Computed values

formula & space group & system & functional & remark & result & observed \\
\hline
Nb2CoIrPb2 intermetallic & P-4m2 & - & LDA & - & electron band mass 0.29 m₀ & - \\
HfZr5S2Se10 & P1 & - & rev-vdW-DF2 & - & ΔH_f -1.42 eV atom⁻¹ & - \\
barium aluminate (BaAl2O4) & P6_322 & - & EV93 & - & theoretical largest E_g near the Fermi energy 4.693 eV; theoretical energy gap between occupied and unoccupied states 4.693 eV & BaAl2O4 (P63): optical gap 6.5 eV (roughly, at 10 K, by ultraviolet excitation spectroscopy, on a powder) \\
perovskite lanthanum titanium trioxide & Pnma & Sn_{Ti} center, 1 out of 8 & HSE06 & doubtful: the cells may be in different spin or electronic states, so their differences needn't come from the stated change & electronic density of states near the Fermi level (within about 0.4 eV) 0.309 states/eV per atom & - \\
NbSe2IBr & P-1 & S_{I} center, 1 out of 6 & LDA & doubtful: it includes the strain energy of another functional's geometry & ΔE_sub 0.98 eV & - \\
α-silver aluminate & - & - & r2SCAN & - & a-axis length 2.879 Å; unit cell dimension c 18.38 Å; theoretical density 6.299 g/cc; ⟨d_NN⟩ 1.965 Å; average distance from Al to its 6 nearest neighbors 1.917 Å & a = 2.89, c = 18.27 Å (3-layer polytype, powder) \\
tin germanide SnGe3 & I-42d & V_{Sn}⁰ center, 32-atom host supercell, Ge-rich regime & HSE06 & doubtful: it includes the strain energy of another functional's geometry & E_form 3.23 eV & - \\
Ta2Ni3 intermetallic & P4/nmm & (110) slab, 4.4 Å thick film & HSE06 & doubtful: it includes the strain energy of another functional's geometry & specific surface energy 2.33 J/m2 & - \\
Hg2ZnSTe2 & I-4m2 & - & HSE06 & - & theoretical largest E_g near the Fermi energy 0.539 eV; theoretical energy gap between occupied and unoccupied states 0.539 eV & - \\
TiSn3S5Se3 & Pm & Nb_{Ti} center, 1 out of 4 & HSE06+D3(BJ) & - & theoretical energy gap between occupied and unoccupied states 0.000 eV & - \\
calcium silver germanide Ca3Ag2Ge4 & C2/m & Sb_{Ge} center (3-fold site), 1 out of 12 & HISS & - & electronic density of states near the Fermi level (within about 0.4 eV) 0.266 states/eV per atom & - \\
cubic perovskite strontium ferrate(IV) & - & Ir_{Sr} center, 1 out of 8 & r2SCAN & - & electronic density of states near the Fermi level (within about 0.4 eV) 0.187 states/eV per atom; electron spin polarization in an energy window around E_F 39.81 %; total spin moment m_s of the cell 33 μ_B; largest on-site spin moment 3.679 μ_B & - \\
Mg2CdSe2Te (100) & Cmc2_1 & 13.0 Å thick film & HLE16 & - & ionization potential 7.17 eV & - \\
SrCu2SiS4 & I-42m & - & HSE06 & - & theoretical band gap 2.62 eV & SrCu2SiS4 (P3121): band gap 3.04 eV (powder, 295 K, diffuse reflectance) \\
La8Ge3AsTe4 & R-3m & V_{Te}⁰ center (site 1 of 2), 32-atom simulation cell & r2SCAN & - & mean outward relaxation of the nearest neighbours around the defect -0.003 Å; maximum change in position of a host atom 0.056 Å & - \\
MnFe2Al3 intermetallic & P4/mmm & (101) slab, 5.4 Å thick film & PBEsol+SOC & - & total magnetic moment per atom 0.79 μB per atom & - \\
magnesium gold indium telluride MgAuInTe3 & P1 & - & PBEsol & - & atomic volume 32.9 Å3/atom & - \\
InSn5O3F3Br3 & P1 & middle pair & LDA & - & theoretical largest E_g near the Fermi energy 1.417 eV; theoretical energy gap between occupied and unoccupied states 1.417 eV & - \\
magnesium zinc oxide Mg3ZnO4 & R3m & Ag_{Mg} center (site 2 of 6), x_Ag = 16.7% & r2SCAN & - & a-axis length 3.010 Å; unit cell dimension c 60.69 Å; per-atom volume change ΔV/V_0 4.278 % & - \\
CaCoF5 & C2/c & neutral Co interstitial, 28-atom cell & PBEsol & not the ground state & total spin moment m_s of the cell 17 μ_B; largest on-site spin moment 2.914 μ_B & - \\
Ni & Fm-3m & (110) surface, 12.2 Å film & r2SCAN & doubtful: it includes the strain energy of another functional's geometry & specific surface energy 2.53 J/m2 & Ni (Fm-3m): mean surface energy 2.3 J/m² \\
RuNi4Al5 intermetallic & P4/mmm & (110) slab, 8.3 Å thick film & r2SCAN+rVV10 & - & specific surface energy 2.10 J/m2 & - \\
Cu3AsS2Se2 & Fmm2 & W substituting for As, 1 in 4 & PBEsol & - & ΔE_sub -0.31 eV & - \\
potassium gold bromide K2AuBr5 & C2/m & - & r2SCAN & doubtful & hole effective mass (harmonic mean over directions) 0.378 m₀ & - \\
Pt3Cu2Al10 intermetallic & I4/mmm & V_{Al}⁰ center (next to 6 Al, 2 Cu and 2 Pt), 30-atom simulation cell & r2SCAN+SOC & - & electronic density of states near the Fermi level (within about 0.4 eV) 0.353 states/eV per atom & - \\
hafnium uranium nitride HfUN2 & P4/mmm & - & HSE06 & - & atomic volume 12.6 Å3/atom & - \\
tungsten titanium hafnium nitride W2TiHf2N5 & Imm2 & - & r2SCAN & - & atomic volume 10.6 Å3/atom & - \\
Sr2Mg3Ag2 & C2/m & Zn substituting for Mg (next to 4 Ag and 2 Mg), 1 in 12 & r2SCAN & - & electronic density of states near the Fermi level (within about 0.4 eV) 0.509 states/eV per atom & - \\
Sc3S4 & Cmmm & Bi substituting for Sc (site 2 of 2), 1 in 12 & LDA & - & electronic density of states near the Fermi level (within about 0.4 eV) 0.329 states/eV per atom & - \\
Sc3Au2Cu & P4/mmm & (101) surface, 6.3 Å film & HSE06 & doubtful: it includes the strain energy of another functional's geometry & specific surface energy 1.54 J/m2 & - \\
Al2Ge2O7 & C2/c & (001) surface, 9.1 Å film & HSE06@PBE & - & ionization potential 9.25 eV & - \\
PbN3Cl & P21/m & neutral N vacancy (site 3 of 3), 40-atom cell & DD-RSH-CAM & - & theoretical largest E_g near the Fermi energy 2.666 eV; theoretical energy gap between occupied and unoccupied states 1.668 eV; total spin moment m_s of the cell 1 μ_B; largest on-site spin moment 0.196 μ_B & - \\